{"formula": "MnCuP", "sg": "P-62m", "xc": "DFT (PBE)", "V/N [Å^3/atom]": 12}
{"formula": "Ni4AgCuSn2", "sg": "Pm", "xc": "DFT (PBE)", "V/N [Å^3/atom]": 14}
{"formula": "HfZr2VN4", "sg": "Pmm2", "case": "alternating spin-up and spin-down (100) planes", "xc": "DFT (PBE)", "V/N [Å^3/atom]": 11}
{"formula": "Ge3CO8", "sg": "C2", "xc": "DFT (PBEsol)", "V/N [Å^3/atom]": 12}
{"formula": "MnFePdNi5", "sg": "P4/mmm", "case": "(001) in-plane biaxial strain of -1.5%", "xc": "PET-OMat-S (machine-learned potential)", "V/N [Å^3/atom]": 12}
{"formula": "hexagonal WC", "sg": "P-6m2", "xc": "SCAN", "V/N [Å^3/atom]": 10, "lab value": "volume 10.38 Å³/atom (diffraction)"}
{"formula": "Ga2Al2Sb3As", "sg": "R3m", "xc": "DFT (PBE)", "V/N [Å^3/atom]": 28}
{"formula": "In2TeS", "sg": "Ima2", "case": "uniaxial strain ∥ [100]: -1%", "xc": "r2SCAN meta-GGA", "V/N [Å^3/atom]": 30}
{"formula": "Cs2SnGeBr3Cl3", "sg": "Pmmm", "xc": "PET-OMAD-S+D3(BJ) (machine-learned potential)", "V/N [Å^3/atom]": 32}
{"formula": "Na4PNF2", "sg": "P3m1", "case": "pressurized to 3 GPa", "xc": "DFT (PBE)", "V/N [Å^3/atom]": 15}
{"formula": "Ru4IrCu3Al6", "sg": "Amm2", "case": "+1.5% biaxial strain in the (001) plane", "xc": "DFT (PBEsol)", "V/N [Å^3/atom]": 13}
{"formula": "Al2O3", "sg": "Pna21", "case": "(001) in-plane biaxial strain of -2%", "xc": "rigid-ion Morse (force field)", "V/N [Å^3/atom]": 8, "lab value": "unstrained Al2O3 (Pna21): volume 8.97 Å³/atom (diffraction)"}
{"formula": "Zr3GeO8", "sg": "I-42m", "case": "(001) in-plane biaxial strain of +1.6%", "xc": "DFT (PBE)", "V/N [Å^3/atom]": 11, "lab value": "unstrained Zr3GeO8 (I-42m): volume 10.91 Å³/atom (diffraction)"}
{"formula": "TlVO2", "sg": "P212121", "xc": "PBE+U", "V/N [Å^3/atom]": 18}
{"formula": "CsO", "sg": "Immm", "xc": "DFT-LDA", "V/N [Å^3/atom]": 24, "lab value": "volume 26.11 Å³/atom (diffraction)"}
{"formula": "FeSi", "sg": "Fm-3m", "xc": "MACE-MPA-0 (machine-learned potential)", "remark": "not the ground state", "V/N [Å^3/atom]": 13}
{"formula": "monoclinic GaAlO3", "xc": "DFT (PBEsol)", "V/N [Å^3/atom]": 10}
{"formula": "L12 FePt3", "sg": "Pm-3m", "xc": "CHGNet 0.3.0 (machine-learned potential)", "remark": "not the ground state", "V/N [Å^3/atom]": 15, "lab value": "volume 14.42 Å³/atom (diffraction)"}
{"formula": "HfZrTi2O8", "sg": "P422", "case": "-3% uniaxial strain along [110]", "xc": "MACE-MPA-0 (machine-learned potential)", "V/N [Å^3/atom]": 11}
{"formula": "CoSi", "sg": "Fm-3m", "xc": "GFN1-xTB (tight binding)", "V/N [Å^3/atom]": 13}
{"formula": "WMo3", "sg": "P2/m", "case": "uniaxial strain ∥ [001]: +1.2%", "xc": "SevenNet-l3i5 (machine-learned potential)", "V/N [Å^3/atom]": 16}
{"formula": "Co2P", "sg": "Fm-3m", "xc": "DFT (PBEsol)", "V/N [Å^3/atom]": 11, "lab value": "Co2P (Pnma): volume 10.92 Å³/atom (diffraction)"}
{"formula": "PdNi3Ge2Si2", "sg": "Pm", "xc": "DFT-LDA", "V/N [Å^3/atom]": 13}
{"formula": "HfTa4W2C7", "sg": "R3m", "case": "-1.5% biaxial strain in the (0001) plane", "xc": "r2SCAN meta-GGA", "V/N [Å^3/atom]": 11}